{"compound": "L12 AgAu3", "space_group": "Pm-3m", "system": "Cu_Ag, sublattice concentration 1/8", "method": "DFT (LDA)", "remark": "doubtful: it includes the strain energy of another functional's geometry", "ΔE_sub [eV]": 0.22}
{"compound": "HfTi3", "system": "(0001) film, about 9 Å thick, with In for the outermost Hf", "method": "DFT-r2SCAN", "total magnetic moment per atom [Bohr magnetons per atom]": 0.37}
{"compound": "BiSbTe2Se", "space_group": "R3m", "system": "sheet, 1L nanosheet", "method": "DFT (LDA)", "remark": "doubtful", "EA [eV]": 4.85}
{"compound": "Y2ScInN4", "space_group": "I-4m2", "system": "Si substituting for N (next to 1 In, 2 Sc and 3 Y), 1 in 16", "method": "DFT-PBE", "ΔE_sub [eV]": 5.05}
{"compound": "Be3CdS3Se", "space_group": "R3m", "method": "DFT-PBE", "remark": "doubtful: it includes the strain energy of another functional's geometry", "formation enthalpy [eV atom⁻¹]": -0.75}
{"compound": "AlVSe4", "space_group": "I-4", "system": "Ti substituting for V, 1 in 5", "method": "DFT-PBEsol", "lattice parameter along the a axis [Å]": 5.461, "c-axis length [Å]": 10.12, "average nearest-neighbor distance at the 4-coordinate dopant site [Å]": 2.384, "relative variation of the volume per atom [%]": -0.069}
{"compound": "η2-AlCu", "system": "In_Al (next to 5 Al and 6 Cu), sublattice concentration 1/15", "method": "DFT-r2SCAN", "remark": "doubtful: it includes the strain energy of another functional's geometry", "ΔE_sub [eV]": 0.60}
{"compound": "ZrTi2N3", "space_group": "I4/mmm", "system": "neutral N vacancy (next to 2 Ti and 4 Zr), 30-atom cell, from the pure elements", "method": "DFT-r2SCAN", "ΔEf [eV]": 3.32}
{"compound": "(100)-oriented CoCuSi2 surface", "space_group": "Pmn21", "system": "3.4 Å thick", "method": "DFT (LDA)", "remark": "doubtful: it includes the strain energy of another functional's geometry", "surface energy per unit area [J m-2]": 1.88}
{"compound": "Ca2N", "space_group": "R-3m", "method": "DFT-PBEsol", "N(E) within ~0.2 eV of EF [states/eV per atom]": 0.302, "mean magnitude of the group velocity on the Fermi surface [10⁵ m/s]": 4.569}
{"compound": "SrCdF4", "space_group": "R-3m", "system": "O substituting for F (4-fold site), 1 in 16", "method": "DFT-PBEsol", "lattice parameter along the a axis [Å]": 3.966, "c-axis length [Å]": 19.22, "average nearest-neighbor distance at the 4-coordinate dopant site [Å]": 2.443, "relative variation of the volume per atom [%]": 0.666}
{"compound": "rutile TiO2", "space_group": "P42/mnm", "system": "(110) surface, 6.5 Å film", "method": "DFT-r2SCAN", "⟨dNN⟩ [Å]": 1.847, "film thickness (nucleus to nucleus) [Å]": 5.966, "minimum distance between any two atoms [Å]": 1.767}
{"compound": "(101)-oriented C11b molybdenum digermanide surface", "system": "15.5 Å thick", "method": "DFT-PBE", "⟨dNN⟩ [Å]": 2.667, "film thickness (nucleus to nucleus) [Å]": 14.34, "minimum distance between any two atoms [Å]": 2.630}
{"compound": "(001)-oriented rock-salt sodium bromide surface", "system": "5.9 Å thick", "method": "HSE06@PBE", "EA [eV]": 1.87, "experiment": "NaBr (Fm-3m): electron affinity = 0.4 eV (experimental parameter quoted from the review by Poole et al.)"}
{"compound": "PdAg2", "system": "(001) film, ~9 Å thick ({110} of the parent cubic lattice), outermost Ag replaced by Li", "method": "RPBE", "WF [eV]": 2.64}
{"compound": "Zn4Te2SSe", "space_group": "Amm2", "method": "DFT-PBEsol", "ρ_calc [g/cc]": 5.377, "⟨dNN⟩ [Å]": 2.446, "lattice parameter along the a axis [Å]": 4.099, "unit-cell parameter b [Å]": 8.202, "c-axis length [Å]": 11.53, "average distance between S and its 4 nearest neighbours [Å]": 2.387}
{"compound": "Al3In", "space_group": "Pm-3m", "method": "SevenNet-0 (machine-learned potential)", "formation enthalpy [eV atom⁻¹]": 0.16}
{"compound": "sodium lanthanum oxide (NaLaO2)", "space_group": "R-3m", "system": "(11-20) surface, 7.3 Å thick", "method": "MACE-MPA-0 (machine-learned potential)", "surface energy per unit area [J m-2]": 0.97}
{"compound": "K2Sn2O3", "space_group": "I213", "system": "Bi_Sn, sublattice concentration 1/8", "method": "LAK", "remark": "doubtful: it includes the strain energy of another functional's geometry", "ΔE_sub [eV]": 2.19}
{"compound": "GaAl4P5", "space_group": "Imm2", "method": "r²SCAN+rVV10", "theoretical Eg [eV]": 1.85}
{"compound": "gold diantimonide (AuSb2)", "space_group": "Pa-3", "system": "neutral Vac_Sb, simulation box of 24 atoms", "method": "DFT-PBE", "mean outward relaxation of the nearest neighbours around the defect [Å]": -0.101, "largest atomic shift in the host crystal [Å]": 0.464}
{"compound": "W2Mo2Se7Te", "space_group": "P3m1", "system": "neutral W_Mo (site 1 of 2), simulation box of 36 atoms", "method": "HSE06@PBE", "theoretical maximum gap around the Fermi energy [eV]": 1.081, "theoretical HOMO-LUMO gap [eV]": 1.081}
{"compound": "CrGeTe2", "space_group": "Pnnm", "method": "PET-OMat-S (machine-learned potential)", "Voigt–Reuss–Hill shear modulus [GPa]": 19.87, "Hill-averaged Young's modulus [GPa]": 52.22}
{"compound": "AsP3Nb4O16", "space_group": "P1", "method": "SevenNet-0 (machine-learned potential)", "bulk elastic modulus [GPa]": 50}
{"compound": "In4Te2SeS", "space_group": "Cm", "system": "sheet, 2-layer-thick film", "method": "r²SCAN+D3(BJ)", "remark": "doubtful", "EA [eV]": 4.19}
{"compound": "SnGeHf2O6", "system": "sheet", "method": "PBE0@PBE", "theoretical Eg [eV]": 5.10}
{"compound": "stishovite (SiO2)", "space_group": "P42/mnm", "system": "(110) surface, 11.8 Å film", "method": "DFT-PBE", "IP [eV]": 7.90, "experiment": "SiO2 (amorphous): ionisation energy = 9.4 eV"}
{"compound": "(110)-oriented Ti2CN surface", "space_group": "P4/mmm", "system": "6.4 Å thick", "method": "DFT-PBEsol", "N(E) within ~0.2 eV of EF [states/eV per atom]": 0.310}
{"compound": "HfTiSi4", "space_group": "F222", "method": "MACE-MPA-0 (machine-learned potential)", "remark": "without LO-TO splitting", "highest phonon wavenumber at q = 0 (without LO–TO splitting) [cm^-1]": 334}
{"compound": "(100)-oriented rutile germanium dioxide surface", "system": "4.4 Å thick", "method": "TPSS", "IP [eV]": 8.65}
{"compound": "Nb2VMoO6", "space_group": "R3", "method": "PET-OMat-S (machine-learned potential)", "remark": "doubtful: it relaxed to a cell whose proportions differ from the given one's by over 8%", "cell volume per atom [Å³ per atom]": 11.9}
{"compound": "Ti2CoAuGe2", "space_group": "Pmn21", "system": "(100) surface, 7.6 Å film", "method": "DFT-PBEsol", "surface energy per unit area [J m-2]": 1.73}